Simulation summary

Formula & Space group & System & Method & Remark & Result & experiment \\
\hline
In$_3$TlBr$_4$ & #65 & - & MACE-MPA-0 (machine-learned potential) & - & bulk modulus 20 GPa & - \\
half-Heusler CuMgSb & - & lattice fixed to that of MgRhSb & HISS & - & N(E) within ~0.2 eV of E$_F$ 0.065 states/eV per atom & - \\
PbLi$_2$Cl$_4$ & #12 & - & r2SCAN meta-GGA & - & mean first-shell distance ⟨R⟩ for the Cl site 2.396 Å & - \\
PbK$_2$S$_2$O$_8$ & #166 & - & HSE06 hybrid DFT & - & calculated E$_g$ 6.00 eV & - \\
BeZnS2 & P3m1 & - & r2SCAN meta-GGA & - & ΔH$_f$ -1.05 eV per atom & - \\
AlCoIrTa & #160 & biaxially strained by -3% in the (110) plane & MS1 & - & largest atomic spin magnetic moment 1.604 μ_B & - \\
Bi$_2$YNaO$_6$ & #146 & lattice fixed to that of NaScBi$_2$O$_6$ & r2SCAN meta-GGA & - & total (electronic + ionic) dielectric constant 18.2 & - \\
rock-salt InP & Fm-3m & - & r2SCAN+SOC & - & N(E) within ~0.2 eV of E$_F$ 0.506 states/eV per atom; average electron speed at the Fermi level 6.937 10⁵ m/s & - \\
NiAs-type SnPt & - & biaxially strained by +1.5% in the (0001) plane & DFT (PBEsol) & - & atomic volume 20.5 Å³/atom & unstrained SnPt (P63/mmc): volume = 19.91 Å³/atom (diffraction) \\
PtTe$_2$ (platinum ditelluride) & #205 & - & DFT (PBEsol) & - & isotropic aggregate V$_P$ 3.746 km/s; transverse sound velocity v$_t$ of the polycrystalline aggregate 1.687 km/s; Debye temperature (elastic) 196.7 K & - \\
α-germanium monosulfide & - & shear strain of +3% between the [010] and [100] directions & BEEF-vdW & without LO-TO splitting & highest-frequency Γ mode without LO–TO splitting 326 1/cm & - \\
Fe4ZrSi3 & P4/mmm & - & r2SCAN-L & - & atomic volume 11.6 Å³/atom & - \\
ZnCdLi$_2$As$_2$ & #160 & lattice fixed to that of Li$_2$CdZnP$_2$ & M06-SX & - & calculated E$_g$ 1.46 eV & - \\
BaCaCdO3 & Cmcm & - & DFT (PBEsol) & - & ΔH$_f$ -2.09 eV per atom & - \\
HgK$_2$SiS$_2$Se$_2$ & #5 & - & SCAN & - & calculated E$_g$ 1.33 eV & - \\
β-lithium antimonide & - & - & HSE06 hybrid DFT & - & lattice parameter along the a axis 6.514 Å; density ρ 3.426 g/cm³; average nearest-neighbour interatomic distance 2.821 Å; average distance between Li and its 8 nearest neighbours 2.821 Å & a = 6.572 Å (β, BiF3 type, low-temperature phase, below 923 K), density = 3.29 g/cm³ (β) \\
GaInS$_2$ & #11 & - & DFT (PBEsol) & doubtful & total (electronic + ionic) dielectric constant 15.4 & - \\
GaScN$_2$ & #26 & - & HSE06 hybrid DFT & - & calculated minimum vertical band gap 3.736 eV & - \\
Al$_5$P$_3$As$_2$ & #44 & - & DFT (PBEsol) & - & total (electronic + ionic) dielectric constant 10.9 & - \\
YCa$_2$S$_3$ & #164 & +3% uniaxial strain parallel to [0001] & DFT (PBEsol) & - & atomic volume 21.7 Å³/atom & - \\
WMoOF$_8$ & #8 & - & r2SCAN+rVV10 & doubtful: two programs disagree under rVV10 & lattice parameter along the a axis 5.750 Å; cell angle beta (conventional cell) 91.39 degrees & - \\
AsSeCl & #186 & - & r2SCAN+D3(BJ) & - & reciprocal of the direction-averaged inverse hole effective mass 0.831 m_0 & - \\
Ga$_4$NP$_2$Sb & #156 & +2% uniaxial strain parallel to [1$\bar{1}$00] & r2SCAN meta-GGA & - & calculated E$_g$ 0.00 eV & - \\
Ni$_2$ZrSi$_2$ & #139 & biaxially strained by -0.75% in the (110) plane & r2SCAN meta-GGA & without LO-TO splitting & highest-frequency Γ mode without LO–TO splitting 503 1/cm & - \\